When SrCaCu2Sb2 (P-3m1, No. 164) (+2% uniaxial strain along [0001]) is calculated with PET-OMat-S (machine-learned potential), the atomic volume is 25.2 Å3/atom.
When ordered NbS1.5Se0.5 (P3m1, No. 156) is calculated with PBE+D3(BJ), the atomic volume is 19.4 Å3/atom.
We ran SevenNet-0 (machine-learned potential) on CdZnSeTe (P3m1, No. 156) (-0.8% uniaxial strain along [11-20]) and found that its atomic volume is 29.7 Å3/atom.
When Cd6S5Se (P3m1, No. 156) is calculated with PET-MAD-S 1.6 (machine-learned potential), the atomic volume is 25.9 Å3/atom.
When TiTa2AlC2 (P3m1, No. 156) is calculated with PET-MAD-S 1.6 (machine-learned potential), the atomic volume is 13.0 Å3/atom.
We ran r²SCAN on AlCu (P4/mmm, No. 123) (+2% biaxial strain in the (110) plane) and found that its atomic volume is 13.4 Å3/atom. Experimentally, unstrained AlCu (C2/m) has a volume of 14.03 Å³/atom (diffraction).
When InGaAlP3 (P3m1, No. 156) (-1% biaxial strain in the (0001) plane) is calculated with PET-OMAD-S+D3(BJ) (machine-learned potential), the atomic volume is 21.0 Å3/atom.
We ran PET-MAD-S 1.6 (machine-learned potential) on V2N (P-3m1, No. 164) and found that its atomic volume is 10.3 Å3/atom.
When Ca2SnTeO6 (C2/m, No. 12) (+1% biaxial strain in the (001) plane) is calculated with SevenNet-l3i5 (machine-learned potential), the atomic volume is 13.9 Å3/atom.
When ordered W0.5Mo0.5 (R-3m, No. 166) is calculated with PET-OMat-S (machine-learned potential), the atomic volume is 16.4 Å3/atom.
When tetragonal LaOF (P4/nmm, No. 129) is calculated with PBEsol, the atomic volume is 15.7 Å3/atom. Experiment gives it a volume of 16.32 Å³/atom (diffraction).
When Al3P2As (P3m1, No. 156) is calculated with PBE, the atomic volume is 21.8 Å3/atom.
When HfZr5N6 (C2/m) (+0.5% uniaxial strain along [010]) is calculated with CHGNet 0.3.0 (machine-learned potential), the atomic volume is 12.2 Å3/atom.
When InGaNAs (R3m) is calculated with PET-MAD-S 1.6 (machine-learned potential), the atomic volume is 19.0 Å3/atom.
We ran PBEsol on ordered Hf0.4Zr0.6N (R-3m, No. 166) and found that its atomic volume is 11.6 Å3/atom.
We ran LDA on InGa4AlP6 (P3m1, No. 156) and found that its atomic volume is 20.6 Å3/atom.